First-principles data

At the DFT-LDA level, Zr3C2S (P6_3/mmc) shows a computed bandgap of 0.00 eV.
According to r²SCAN+SOC, W3Ta (Immm) (under biaxial strain of +2% in the (001) plane, other dimensions fixed) has a computed bandgap of 0.00 eV.
According to sX-LDA, Mg2SrAs2 (I4/mmm) has a computed bandgap of 0.78 eV.
At the HSE level, ScPbSnI7 (Cm) shows a computed bandgap of 2.54 eV.
According to HSEsol, strontium orthogermanate (I4/mmm) (under biaxial strain of +1.5% in the (001) plane, other dimensions fixed) has a computed bandgap of 4.18 eV.
According to PBEsol+DMFT, Au2CrO2 (P-3m1) (-0.5% biaxial strain in the (0001) plane) has a computed bandgap of 0.00 eV.
At the r²SCAN level, GaIn5P4Sb2 (C222) (ε_[010] = -0.5%, uniaxial) shows a computed bandgap of 0.41 eV.
Experimentally, CdO (Fm-3m) has a band gap of 0.8 eV. According to HSE, cadmium oxide (I4/m) has a computed bandgap of 1.59 eV.
At the HSE level, CoRuTa6 (Pm-3) shows a computed bandgap of 0.00 eV.
According to HSE, Zn3Hg2MgTe6 (P3m1) (ε_[0001] = -2.4%, uniaxial) has a computed bandgap of 1.22 eV.
According to HISS, Al4Ir6FeMn (C2/m) has a computed bandgap of 0.00 eV.
At the TASK level, calcium tungstate (P2/c) ((100)-plane biaxial strain: -1.6%) shows a computed bandgap of 4.34 eV.
At the HSEsol level, vanadium diantimonide (I4/mcm) (cell parameters taken from FeSb2) shows a computed bandgap of 0.00 eV.
According to DD-RSH-CAM, ScI3 (R-3) has a computed bandgap of 3.91 eV.
Experiment gives unstrained KTaO3 (Pm-3m) a band gap of 3.6 eV (powder, diffuse reflectance absorption spectroscopy). According to HSE, KTO (Pm-3m) (ε_[110] = +0.5%, uniaxial) has a computed bandgap of 3.48 eV.
At the SCAN+rVV10 level, InGeGaTe3 (C2) shows a computed bandgap of 0.00 eV.
According to GGA-PBEsol, AlInS3 (R3c) (ε_[0001] = -3%, uniaxial) has a computed bandgap of 1.67 eV.
According to BEEF-vdW, AgZr2Hf (P4/mmm) has a computed bandgap of 0.00 eV.
At the HSE06+D3(BJ) level, Bi3S3O2 (I4/mmm) (+0.8% biaxial strain in the (001) plane) shows a computed bandgap of 0.75 eV.
According to HSE, AlCoMn2 (F-43m) ((110)-plane biaxial strain: -1.5%) has a computed bandgap of 0.00 eV.
Experiment gives ZnMgO2 (alloy, P63mc) a band gap of 4.5 eV (film). According to GGA-PBEsol, ZnMgO2 (R-3m) has a computed bandgap of 2.55 eV.
At the DFT-LDA level, rock salt scandium monoselenide (Fm-3m) ((110)-plane biaxial strain: -0.75%) shows a computed bandgap of 0.00 eV.
According to r²SCAN, AuGa2InAs4 (Pmm2) has a computed bandgap of 0.00 eV.
According to HSE06+D3, AlIn3S6 (Cm) (external pressure of 2 GPa) has a computed bandgap of 1.51 eV.
According to RS-DDH, CdBe3Te4 (Cm) has a computed bandgap of 2.60 eV.
At the GGA-PBEsol level, IrTi6Sb (Pm-3) shows a computed bandgap of 0.00 eV.
According to HSEsol, Cd3Mg2S4Se (Imm2) ((001)-plane biaxial strain: +1.5%) has a computed bandgap of 2.51 eV.
According to HSE, Cu2TlCsBr2Cl2 (C2) (remark: doubtful: it relaxed to a cell whose proportions differ from the given one's by over 8%) has a computed bandgap of 4.24 eV.
In the lab, unstrained ZnSnP2 (chalcopyrite, I-42d) shows a band gap of 1.45 eV. According to DD-r²SCANH+SOC, chalcopyrite ZnSnP2 (I-42d) (+0.8% biaxial strain in the (100) plane) has a computed bandgap of 1.60 eV.
At the DD-PBE0 level, ThHfSi2O8 (I-4m2) shows a computed bandgap of 7.27 eV.
According to GGA-PBEsol, Cu2CoLa (R3m) has a computed bandgap of 0.00 eV.
Experimentally, unstrained BN (cubic, F-43m) has a band gap of 6.0 eV (uncertainty 0.5 eV, X-ray emission spectra). At the DD-r²SCANH level, boron nitride (F-43m) ((110)-plane biaxial strain: +2.4%) shows a computed bandgap of 6.34 eV.